{"compound": "IrAsTe", "space_group": "P213", "method": "HSE06", "volume per atom [A^3/atom]": 20}
{"compound": "Pb₃Y", "space_group": "Pm3̄m", "method": "HSE06", "volume per atom [A^3/atom]": 29, "experiment": "volume = 27.89 Å³/atom (diffraction)"}
{"compound": "AlIn₇P₂Sb₆", "space_group": "Pm", "method": "PBEsol", "volume per atom [A^3/atom]": 31}
{"compound": "BCaN₃Sr₂", "space_group": "P4/mmm", "method": "PBEsol", "volume per atom [A^3/atom]": 16}
{"compound": "O₂Zr", "space_group": "Pca2₁", "method": "PBEsol", "volume per atom [A^3/atom]": 11, "experiment": "volume = 11.28 Å³/atom (diffraction)"}
{"compound": "AlCu₃Ni", "space_group": "Cm", "method": "MACE-MPA-0 (machine-learned potential)", "volume per atom [A^3/atom]": 12}
{"compound": "Ge₂NiYZn", "space_group": "I4̄m2", "method": "PBEsol", "volume per atom [A^3/atom]": 16}
{"compound": "NiSbTi", "space_group": "F4̄3m", "method": "PBEsol", "volume per atom [A^3/atom]": 17, "experiment": "volume = 16.87 Å³/atom (diffraction)"}
{"compound": "S₈Ti₃V", "space_group": "Immm", "method": "r2SCAN", "volume per atom [A^3/atom]": 19}
{"compound": "NbS₄Ta", "space_group": "Pm", "method": "r2SCAN+D3(BJ)", "volume per atom [A^3/atom]": 19}
{"compound": "HfSbY", "space_group": "P4/nmm", "method": "PBEsol", "volume per atom [A^3/atom]": 24}
{"compound": "Rh8Co", "space_group": "I4/mmm", "method": "SevenNet-0 (machine-learned potential)", "remark": "not the ground state", "volume per atom [A^3/atom]": 14}
{"compound": "BaMgBiF", "space_group": "P4/nmm", "method": "PBEsol", "volume per atom [A^3/atom]": 26}
{"compound": "Hf₄LaO₁₄Y₃", "space_group": "R3̄m", "method": "PBEsol", "volume per atom [A^3/atom]": 13}
{"compound": "Br₂Cs₂I₄U", "space_group": "I4/mmm", "method": "PET-OMat-S (machine-learned potential)", "volume per atom [A^3/atom]": 48}
{"compound": "Sc4Ni4Ga3Si", "space_group": "P2/m", "method": "r2SCAN", "volume per atom [A^3/atom]": 15}
{"compound": "CdZn4Se4Te", "space_group": "C2", "method": "r2SCAN", "volume per atom [A^3/atom]": 25}
{"compound": "Cr₂Fe", "space_group": "Fmmm", "method": "MEAM (force field)", "volume per atom [A^3/atom]": 12}
{"compound": "Cd4HgTeSSe3", "space_group": "Pm", "method": "PET-OMAD-S+D3(BJ) (machine-learned potential)", "volume per atom [A^3/atom]": 28}
{"compound": "AlMo₄Nb₈Ta₃", "space_group": "Pm3̄m", "method": "PET-OMat-S (machine-learned potential)", "volume per atom [A^3/atom]": 17}
{"compound": "MoW₂", "space_group": "Cmcm", "method": "PET-OMAD-S (machine-learned potential)", "volume per atom [A^3/atom]": 16}
{"compound": "Cu8Ni4InSn3", "space_group": "I4mm", "method": "HSE06", "remark": "doubtful: it relaxed to a cell whose proportions differ from the given one's by over 8%", "volume per atom [A^3/atom]": 14}
{"compound": "CoGa₂Ru", "space_group": "Fm3̄m", "method": "r2SCAN", "volume per atom [A^3/atom]": 13}
{"compound": "AgNO₃", "space_group": "P2₁2₁2", "method": "HSE06", "volume per atom [A^3/atom]": 14, "experiment": "AgNO3 (Pbca): volume = 12.97 Å³/atom (diffraction)"}